Computed values

Formula & Symmetry & System & Method & Remark & Result & experiment \\
\hline
Pt2BrCl5I2 & Cm & - & rVV10 & - & average Cl nearest-neighbor distance 2.392 angstrom; average Br nearest-neighbor distance 2.586 angstrom & - \\
Hf2NbCN2 & I4mm, #107 & - & PET-OMat-S (machine-learned potential) & - & incompressibility 257 GPa & - \\
LaLuZrGa2 & I-4m2, #119 & pressurized to 4 GPa & PBEsol & without LO-TO splitting & highest-frequency Γ mode without LO–TO splitting 240 cm-1 & - \\
Rb2CdF2Cl2 & I4/mmm & at 6 GPa & HSE06 & - & lowest ω_opt(Γ) (< 0 if imaginary) 59.20 cm-1 & - \\
hexagonal GaTe & P63/mmc & +2.4% uniaxial strain along [1-100] & r2SCAN+D3(BJ) & without LO-TO splitting & highest-frequency Γ mode without LO–TO splitting 286 cm-1 & GaTe (P63/mmc): highest zone-centre phonon 287 cm⁻¹ (by Raman spectroscopy, on a film) \\
HgGa4P4S & R3m, #160 & - & HSE06 & - & calculated band gap 2.12 eV & - \\
V2Ga & I4/mmm, #139 & - & r²SCAN & - & incompressibility 171 GPa & - \\
Ag2CuSn & Imm2, #44 & - & PET-OMat-S (machine-learned potential) & - & G_H 15.29 GPa; Hill Young's modulus E_H 43.18 GPa; Poisson's ratio (Hill) 0.412; aggregate compressional wave velocity V_P 3.323 km s⁻¹; polycrystalline shear wave velocity 1.288 km s⁻¹; elastic Debye temperature θ_D 166.1 K & - \\
Ti3NbN4 & Pm-3m, #221 & - & PET-OMAD-S (machine-learned potential) & without LO-TO splitting & highest-frequency Γ mode without LO–TO splitting 579 cm-1 & - \\
Ta2RhAu3 & Pm & - & HSE06 & - & volume 16.6 Å3/atom & - \\
GaAlSb2 & Pmn21 & - & PET-OMat-S (machine-learned potential) & without LO-TO splitting & highest-frequency Γ mode without LO–TO splitting 302 cm-1 & - \\
SrMg2N2 & P-3m1, #164 & uniaxial strain ε = -1.5% along [1-100] & r²SCAN & - & calculated band gap 2.31 eV & - \\
Lu3As2Bi & P-3m1 & - & PBEsol & - & mass per unit volume 10.16 g/cm3; mean nearest-neighbour (NN) spacing 2.842 angstrom; unit-cell edge length a 4.038 angstrom; cell length c 10.23 angstrom; mean Lu-site bond distance (CN = 6) 2.892 angstrom & - \\
Ir2CuZn & P4mm, #99 & - & PBEsol & - & incompressibility 220 GPa & - \\
K2HgSnSe4 & I-42m, #121 & - & PBEsol & - & calculated min. direct gap 1.535 eV & - \\
InGaSSe & P3m1, #156 & - & HSE06+D3(BJ) & - & calculated band gap 1.40 eV & - \\
PdAuSb2 & P-3m1, #164 & - & vdW-DF2 & - & calculated band gap 0.00 eV & - \\
Ag10PtAu & Fmmm & - & EAM (force field) & - & volume 16.6 Å3/atom & - \\
WTi3SSe7 & P3m1, #156 & with the lattice vectors of WMo3SSe7 & r2SCAN+D3(BJ) & without LO-TO splitting & highest-frequency Γ mode without LO–TO splitting 410 cm-1 & - \\
VSe2 & R-3m, #166 & - & rVV10 & - & volume 21.2 Å3/atom & - \\
Nb4CuAl & I422, #97 & - & HSE06 & without LO-TO splitting & highest-frequency Γ mode without LO–TO splitting 407 cm-1 & - \\
MgLu2Zn & P4/mmm, #123 & - & PBEsol & - & incompressibility 55 GPa & - \\
LaNi3Cu2 & P6/mmm, #191 & +2.4% (0001) biaxial strain, out-of-plane dimension fixed & r²SCAN & - & electronic DOS in a window of about ±0.2 eV centered on the Fermi energy 0.572 states/eV per atom; energy relative to the unstrained structure 14.86 meV atom⁻¹; mean in-plane stress σ_∥ (positive = tensile) 6.495 GPa & - \\
Mg3ZrTi2N6 & C2/m, #12 & - & BLYP & doubtful & average electron effective mass 0.46 m₀ & - \\